DFT results

ReMo₂TaS₈ in P3m1, trigonal was studied in DFT-LDA, where its magnetization M equals 0.01 μ_B/atom.
TlFe₃Te₃ in P6₃/m, hexagonal (uniaxial [0001] strain of +2%, laterally clamped) was studied in GGA-PBEsol, where its magnetization M equals 0.87 μ_B/atom.
VNbTi₂S₈ in Pmmm, orthorhombic was studied in AM05, where its magnetization M equals 0.00 μ_B/atom.
Within r2SCAN meta-GGA, YTlNi2F8 in I422 is found to have a magnetization M of 0.33 μ_B/atom.
Within GGA-PBEsol, Ni₃PtFe₄ in P4/mmm, tetragonal (+6.75% shear deformation between [001] and [110]) is found to have a magnetization M of 1.60 μ_B/atom.
Within r2SCAN meta-GGA, SnCoCuAg in F-43m, cubic (5 GPa) (remark: doubtful) is found to have a magnetization M of 0.39 μ_B/atom.
Within GGA-PBEsol, Pt5CoSi2Ge in Pm is found to have a magnetization M of 0.05 μ_B/atom.
W2Ni3Co3 in Amm2 (on the lattice of W2Rh3Co3) was studied in GGA-PBE, where its magnetization M equals 0.07 μ_B/atom.
Within GGA-PBEsol, Fe₄HfSc in F-43m, cubic (biaxially strained by +1.5% in the (110) plane) is found to have a magnetization M of 0.97 μ_B/atom.
Within r2SCAN meta-GGA, Co₃MnLi₄O₈ in R-3m, rhombohedral is found to have a magnetization M of 0.87 μ_B/atom.
Within DFT-LDA, Ti₂MoHfO₈ in C222, orthorhombic is found to have a magnetization M of 0.14 μ_B/atom.
Within GGA-PBE, KRbMn2F6 in Fm-3m (+2.25% biaxial strain in the (001) plane) is found to have a magnetization M of 0.00 μ_B/atom.
Within GGA-PBEsol, WMoCo6 in P-6m2 (at 5 GPa) is found to have a magnetization M of 0.18 μ_B/atom.
CuMnO2 in P-1 (at 1.5 GPa) was studied in GGA-PBE, where its magnetization M equals 0.00 μ_B/atom.
Within GGA-PBEsol, Fe2Co3Pt in Cmmm (+0.8% biaxial strain in the (100) plane) is found to have a magnetization M of 1.82 μ_B/atom.
Within GGA-PBE, FeB-type manganese monoboride in Pnma, orthorhombic is found to have a magnetization M of 0.93 μ_B/atom. In experiments on it, the saturation moment per atom is 0.915 μB (orthorhombic FeB-type, ceramic, 5 K, SQUID magnetic hysteresis).
Ti₂NbO₆ in P-3m1, trigonal was studied in r2SCAN+D3(BJ)-ATM, where its magnetization M equals 0.11 μ_B/atom.
Within rSCAN, Au₂NdSi₂ in I4/mmm, tetragonal (remark: not the ground state) is found to have a magnetization M of 0.65 μ_B/atom.
HFeO₂ in P-1, triclinic (2 GPa) was studied in revTPSS (remark: doubtful: the cell isn't fully relaxed), where its magnetization M equals 0.00 μ_B/atom.
A two-dimensional crystal of Pt₂VTe₆ was studied in GGA-PBEsol, where its magnetization M equals 0.17 μ_B/atom.
ZnNiSSe in Cm, monoclinic was studied in GGA-PBEsol, where its magnetization M equals 0.00 μ_B/atom.
Within GGA-PBE, IrCo₃ in P4/mmm, tetragonal is found to have a magnetization M of 1.10 μ_B/atom.
TlV3O8 in P21/m was studied in r2SCAN meta-GGA, where its magnetization M equals 0.00 μ_B/atom.
CrVLu₂O₆ in P4/mmm, tetragonal was studied in GGA-PBE, where its magnetization M equals 0.44 μ_B/atom.